Simulation summary

Compound	Space group	System	Functional	Remark	Result	measured
AlC2N	Pmm2	-	PET-OMat-S (machine-learned potential)	without LO-TO splitting	highest Γ-point phonon frequency 1012 1/cm	-
BaSrHfZrO6	Pmmm	+0.5% uniaxial strain along [001]	DFT (r2SCAN)	-	conduction-band effective mass 0.51 m₀	-
cubic CaZrO3	-	-	TASK	-	calculated VBM–CBM gap 4.7 eV	-
MnP-type FeP	-	-1% (010) biaxial strain	DFT (PBEsol)	-	calculated VBM–CBM gap 0.0 eV	-
CrFeB8	C2/m	-	DFT (PBEsol)	-	mean Fe-site bond distance (CN = 12) 2.125 Å	-
Sn2GeSiO8	Cmmm	uniaxial [010] strain of -2%	rigid-ion Morse (force field)	-	volume per atom 10 Å³/atom	-
Zr2Si3C5	R3m	-	DFT (PBEsol)	doubtful	conduction-band effective mass 1.16 m₀	-
2H-Ge	-	-	DFT (r2SCAN)	-	incompressibility 73 GPa	Ge (Fd-3m): bulk modulus = 77 GPa (experimental reference value)
β-tin-type InSb	-	-	DFT (PBE)	-	heat of formation 0.0 eV atom⁻¹	InSb (F-43m): formation enthalpy = -30.5 kJ/mol
ZrMo3Te8	Pm	uniaxial [001] strain of +1.2%	DFT (r2SCAN)	-	DOS near E_F (about ±0.4 eV) 0.481 states/eV per atom	-
marcasite RuP2	-	-	PET-OMAD-S (machine-learned potential)	-	Voigt–Reuss–Hill shear modulus 115.6 GPa; polycrystalline Young's modulus (Hill) 286.1 GPa; polycrystalline Poisson's ratio ν (Hill average) 0.237; polycrystalline longitudinal elastic wave velocity v_l 7.290 km/s; polycrystalline transverse sound velocity 4.279 km/s; elastic-constant Debye temperature T_D 582.0 K	-
Y3InC	Pm-3m	+1.2% biaxial strain in the (110) plane	DFT (PBEsol)	without LO-TO splitting	highest Γ-point phonon frequency 320 1/cm	-
Ga2PAs	P-4m2	with the lattice vectors of Al2PAs	DFT (r2SCAN)	-	incompressibility 76 GPa	-
CoZrF6	Fm-3m	on the lattice of CrZrF6	RPBE	-	magnetic moment per atom 0.4 Bohr magnetons per atom	-
CuGaSeTe	Cc	+1% (100) biaxial strain	DFT (PBE)	-	unit-cell parameter a 8.321 Å; cell parameter along the b axis 8.413 Å; c-axis lattice parameter 7.229 Å; mass density 5.475 g cm⁻³; mean nearest-neighbor separation 2.505 Å; shortest Cu–neighbor distance in the first coordination shell 2.456 Å	-
Al4AsSb3	Cmmm	-	PET-OMat-S (machine-learned potential)	-	heat of formation 0.2 eV atom⁻¹	-
PbAl2HfO6	P4/mmm	under 6 GPa pressure	HSE06@PBE	-	calculated minimum direct band gap 4.133 eV	-
AlN	Fm-3m	-	GW (G0W0 from PBE)	-	calculated minimum direct band gap 7.176 eV	AlN (F-43m): smallest direct gap = 5.93 eV (film, spectroscopic ellipsometry)
Mg2Zn3O5	R3m	uniaxial [0001] strain of -3%	DFT (PBE)	-	unit-cell parameter a 3.295 Å; c-axis lattice parameter 38.60 Å; mass density 4.458 g cm⁻³; mean nearest-neighbor separation 1.980 Å; shortest Mg–neighbor distance in the first coordination shell 1.974 Å; d_max from Mg to its first coordination shell 1.982 Å	-
K2SiO3	C2/c	-	mBJ	-	conduction-band effective mass 0.72 m₀	-
SiMoO5	Amm2	-	DFT (r2SCAN)	doubtful: it includes the strain energy of another functional's geometry	heat of formation -2.1 eV atom⁻¹	-
rock-salt HfN	Fm-3m	-	DFT (LDA)	-	volume per atom 11 Å³/atom	volume = 11.53 Å³/atom (diffraction)
Li2BiSbS4	Pmma	under 1 GPa pressure	r²SCAN+rVV10	-	volume per atom 20 Å³/atom	-
PtNiSi2	Pmn2_1	-	DFT (PBEsol)	-	volume per atom 14 Å³/atom	-
HfPt2NiSi4	Pm	-	PET-OMat-S (machine-learned potential)	-	incompressibility 142 GPa	-
SiSeBr2	C2/m	-	DFT (LDA)	doubtful: it includes the strain energy of another functional's geometry	heat of formation -0.3 eV atom⁻¹	-
MnFeP2Te6	-	nanosheet	DFT (r2SCAN)	-	ionization energy 4.7 eV	-
TiSnS3Te	P3m1	+1% equibiaxial strain in (0001), other strain components zero	PBE+D3(BJ)	doubtful	DOS near E_F (about ±0.2 eV) 0.178 states/eV per atom	-
SbGaSe2Te	Pm	+1.5% uniaxial strain along [100]	DFT (LDA)	-	DOS near E_F (about ±0.2 eV) 0.309 states/eV per atom	-
Cs2LiMnC6N6	Fm-3m	uniaxial [110] strain of -3%	DFT (PBE)	-	volume per atom 19 Å³/atom	unstrained Cs2LiMnC6N6 (Fm-3m): volume = 18.96 Å³/atom (diffraction)
TeMoO6	P4mm	-	DFT (PBE)	-	Voigt–Reuss–Hill shear modulus 102.5 GPa; polycrystalline Young's modulus (Hill) 253.2 GPa; C11 321.2 GPa; C12 179.9 GPa; C13 34.68 GPa	-
Pb2SbTaO6	Pmm2	-	rev-vdW-DF2	doubtful	direction-averaged hole mass m_h (harmonic mean) 1.281 m₀	-